Simulation summary

## CdCN2 (space group R-3m), +3% biaxial strain in the (11-20) plane
revPBE0 results
computed energy band gap: 4.06 eV

## ordered CdS$_{0.5}$Se$_{0.5}$ (space group #122)
TASK results
computed energy band gap: 2.25 eV

## Lu$_{6}$N$_{3}$S$_{2}$O (space group #12)
HSE12s+SOC results
computed energy band gap: 0.00 eV

## wurtzite ZnO (space group P63mc)
LDA results
computed energy band gap: 0.79 eV
experiment: band gap = 3.2 eV (bulk)

## Ti5WC3 (space group P3m1)
GGA-PBEsol results
computed energy band gap: 0.00 eV

## LaYCo (space group #71), uniaxially strained by +1.6% along [100]
LDA results
computed energy band gap: 0.00 eV

## FeCoPt2 (space group P4/mmm)
GGA-PBEsol results
computed energy band gap: 0.00 eV

## YCd$_{2}$ (space group #191)
AM05 results
computed energy band gap: 0.00 eV

## ZrTiSnS6 (space group P3m1), +2% uniaxial strain along [11-20]
HSE06+D3(BJ) results
computed energy band gap: 1.03 eV

## Al4C2SSe (space group I-4)
PBEsol+D3(BJ) results
computed energy band gap: 1.39 eV

## Ba$_{2}$CuO$_{2}$F (space group #166), (0001) biaxial strain, ε = +1%
HSE06 results
computed energy band gap: 3.77 eV

## GeSiC (space group #156), pressure: 1.5 GPa
HSE06 results
computed energy band gap: 0.00 eV

## InGaZnO$_{4}$ (space group #74)
r2SCAN+D4 results
computed energy band gap: 2.33 eV
experiment: InGaZnO4 (R-3m): band gap = 3.27 eV (powder, optical gap)

## ordered W$_{0.5}$Mo$_{0.5}$S$_{2}$ (space group #160)
GFN1-xTB (tight binding) results
remark: doubtful: it relaxed to a cell whose proportions differ from the given one's by over 8%
computed energy band gap: 0.94 eV
experiment: W0.5Mo0.5S2 (R3m): band gap = 2.2 eV (nanostructure, 1 layer, 295 K, scanning tunnelling spectroscopy)

## LiMgZrAu (space group F-43m)
GGA-PBEsol results
computed energy band gap: 0.30 eV

## HfNbC (space group #31)
HSE06 results
computed energy band gap: 0.00 eV